Simulation summary

Calculations on InGa₂As₃ [Imm2] with SevenNet-0 (machine-learned potential) yield a lowest optical phonon at the zone centre (negative if imaginary) of 64.13 cm⁻¹.
Calculations on Ca3PbF8 [P4/mmm] with PET-MAD-S 1.6 (machine-learned potential) (remark: without LO-TO splitting) yield a highest zone-center phonon frequency of 424 cm⁻¹.
With PBE+rVV10L, we obtain for ordered InSe₀.₇₅S₀.₂₅ [P3m1] a hole mass (harmonic mean over directions) of 0.159 m_e.
Calculations on Fe₇Co₆Ni [P2/m] (+0.5% (001) biaxial strain) with revPBE yield a density of states within about 0.4 eV of the Fermi level of 0.753 states/eV per atom, a spin polarisation near the Fermi level of -62.28 % and a largest spin moment on one atom of 2.807 μB.
Experimentally, unstrained SiC (8-layer polytype, P63mc) has a volume of 10.34 Å³/atom (diffraction). Calculations on 8H-SiC [P6₃mc] (+0.8% (0001) biaxial strain) with Tersoff (force field) yield a volume of 9.9 Å³ per atom.
Calculations on GeSb₂S₄ [R3m] (under an applied pressure of 1.5 GPa) with rVV10 yield a lattice constant a of 3.899 Å, a lattice constant c of 37.33 Å, a density of 4.505 g/cm³, a mean distance to the nearest neighbour of 2.677 Å, a shortest distance from Ge to its first shell of neighbours of 2.545 Å and a longest distance from Ge to its first shell of neighbours of 2.545 Å.
Calculations on Li₃As [P6/mmm] with DFT (PBE) (remark: doubtful) yield a static dielectric constant of 8.1.
In the lab, Li2CoCl4 (Cmmm) shows an ordered moment of 2.19 μB (low temperature orthorhombic, for Co, 3.5 K, neutron powder diffraction). Calculations on Li₂CoCl₄ [Cmmm] with r2SCANh yield a largest spin moment on one atom of 2.649 μB.
Calculations on Ca₂VN₃ [C2/c] ((001) plane strained biaxially by +2.25%, remaining dimensions unchanged) with hybrid DFT (HSE06) yield a calculated band gap of 2.72 eV.
Calculations on ordered W₀.₅Mo₀.₅N [P6̄m2] (P6̄m2 chemical order, 25% hetero-pairs) with DFT (PBE) yield a calculated band gap of 0.00 eV.
Calculations on a 2D form of MoW₃Se₆Te₂ (uniaxially strained in-plane by +1%, normal to a shortest lattice vector) with DFT (r2SCAN) (remark: doubtful) yield an ionization potential of 4.95 eV.
Measurements on TiO2 (phase not stated) find a band gap of 3.0 eV (bulk). With DFT (PBE), we obtain for fluorite TiO₂ [Fm3̄m] a calculated band gap of 1.13 eV.
With PET-MAD-S 1.6 (machine-learned potential), we obtain for NaLaAl₂Ge₂ [Pmm2] a bulk modulus of 54 GPa.
With MACE-MPA-0 (machine-learned potential), we obtain for Ge₂CO₆ [C222] a volume of 13.4 Å³ per atom.
Calculations on Ru₂PtAg [P3m1] (under an applied pressure of 8 GPa) with DFT (PBEsol) yield a density of states within about 0.4 eV of the Fermi level of 0.657 states/eV per atom.
Calculations on Zn₂FeSi [Fm3̄m] (under an applied pressure of 12 GPa) with DFT (r2SCAN) yield a density of states within about 0.2 eV of the Fermi level of 0.391 states/eV per atom, a spin polarisation near the Fermi level of -13.82 % and a largest spin moment on one atom of 1.959 μB.